Crystal  Space group  System  observed  Functional  Remark  Result
low clinoenstatite MgSiO3  -  +1.12% shear strain between [010] and [001]  -  DFT-PBE  -  strain energy 0.313 meV atom⁻¹; τ_shear 0.823 GPa
LaScAl2O6  P4/mmm  -  -  SevenNet-l3i5 (machine-learned potential)  without LO-TO splitting  highest-frequency Γ mode without LO–TO splitting 780 cm-1
BaSb2  P6/mmm  -  -  PET-MAD-S 1.6 (machine-learned potential)  -  elastic stiffness c44 9.71 GPa; VRH Poisson's ratio 0.349; polycrystalline longitudinal elastic wave velocity v_l 2.978 km/s; polycrystalline transverse sound velocity 1.435 km/s; θ_D from the mean sound velocity 144.5 K
Lu2AgGa  P4/mmm  at 6 GPa  -  DFT (r2SCAN)  -  computed band gap E_g 0.00 eV
brookite TiO2  Pbca  -1.2% biaxial strain in the (001) plane  unstrained TiO2 (Pbca): volume = 10.72 Å³/atom (diffraction)  DFT-PBEsol  -  mean atomic volume 10.6 Å³ per atom
WMoS4  P2/m  -  -  DFT-PBE  doubtful: it includes the strain energy of another functional's geometry  formation enthalpy -0.57 eV/atom
Sr2ZrTiO6  P4/mmm  -  -  DFT-PBEsol  -  electron effective mass 0.58 mₑ
Sr2PbTiO6  P4mm  +0.5% uniaxial strain along [100]  -  DFT-PBEsol  -  electron effective mass 0.30 mₑ
W  -  +1% biaxial strain in the (001) plane  unstrained W (Im-3m): volume = 15.85 Å³/atom (298 K, diffraction)  DFT-PBE  -  mean atomic volume 16.2 Å³ per atom
Pd2Ni2SiGe3  Pm  -1.5% biaxial strain in the (001) plane  -  PET-OMat-S (machine-learned potential)  -  strain energy 3.801 meV atom⁻¹; average in-plane normal stress (+ tensile, − compressive) -2.712 GPa
PtS2  P-3m1  -  volume = 18.26 Å³/atom (diffraction)  GFN1-xTB (tight binding)  -  mean atomic volume 16.2 Å³ per atom
TiSn3S6Se2  Cm  -  -  GLLB-SC  -  electron effective mass 0.46 mₑ
LiBaV2O6  P4/mmm  -  -  DFT (r2SCAN)  -  net magnetic moment μ 0.10 μB per atom
BaSc2HfO6  R32  -  -  MACE-MPA-0+D3(BJ) (machine-learned potential)  without LO-TO splitting  highest-frequency Γ mode without LO–TO splitting 728 cm-1
Ta2CrC3  P-3m1  -  -  DFT-PBEsol  -  mean atomic volume 10.2 Å³ per atom
CoPt2Ni  Pmmm  -  -  MACE-MPA-0 (machine-learned potential)  -  formation enthalpy -0.10 eV/atom
BiInO2Se  I4mm  -  -  vdW-DF-cx  -  computed band gap E_g 0.00 eV
Mn6Pt5Ni  Pmmm  -  -  DFT-PBE  -  net magnetic moment μ 2.20 μB per atom
TiWTaC3  C2/m  -  -  DFT-PBEsol  -  density 12.00 g cm⁻³; mean distance to the closest neighbouring atom 2.163 Å; unit-cell parameter a 5.334 Å; b 9.259 Å; c-axis lattice parameter 5.333 Å; β (conventional cell) 109.5 °
Mn2ZrTiO6  R3  -  -  DFT-PBE  not the ground state  density 4.894 g cm⁻³; mean distance to the closest neighbouring atom 2.004 Å; unit-cell parameter a 5.316 Å; c-axis lattice parameter 14.35 Å; average Mn-site bond length (6 nearest neighbors) 2.209 Å
SiGe  P-6m2  -  Si0.5Ge0.5 (diamond-type random alloy, Fd-3m): highest zone-centre phonon = 490 cm⁻¹ (film, 300 K, Raman scattering)  DFT-PBE  without LO-TO splitting  highest-frequency Γ mode without LO–TO splitting 454 cm-1
W2S3Se  P21/m  -  -  PBE+D3(BJ)  -  mean atomic volume 18.0 Å³ per atom
V2CSi  R-3m  +1.5% biaxial strain in the (0001) plane  -  PW91  -  computed band gap E_g 0.00 eV
Nb6InSi  Pm-3  -  -  MACE-MPA-0 (machine-learned potential)  -  bulk modulus B 144 GPa
TaSi5C6  P3m1  -  -  GFN1-xTB (tight binding)  -  mean atomic volume 11.7 Å³ per atom
Hg-1223 (HgBa2Ca2Cu3O8)  -  -  -  DFT-PBEsol  -  mean atomic volume 14.6 Å³ per atom
Zn3InGaO6  R3m  +2% uniaxial strain along [0001]  -  DFT-PBE  doubtful: the differences between the cells may be largely numerical noise or rounding  hole effective mass (harmonic mean over directions) 0.873 mₑ
CoNiSn8  C222  -  -  MACE-MPA-0 (machine-learned potential)  -  mean atomic volume 23.0 Å³ per atom
In2PAs  P-4m2  -0.8% biaxial strain in the (110) plane  -  PET-MAD-S 1.6+D3(BJ) (machine-learned potential)  -  mean atomic volume 26.5 Å³ per atom
WPCl  -  free-standing 2D crystal  -  DFT-PBEsol  doubtful  conduction band minimum below the vacuum level 5.55 eV
Rb2AgPO4  P21/m  -  -  DFT-PBEsol  -  mean atomic volume 16.3 Å³ per atom
cubic FeF3  Pm-3m  -0.8% biaxial strain in the (001) plane  unstrained FeF3 (R-3c): volume = 12.98 Å³/atom (diffraction)  DFT-PBEsol  -  mean atomic volume 14.2 Å³ per atom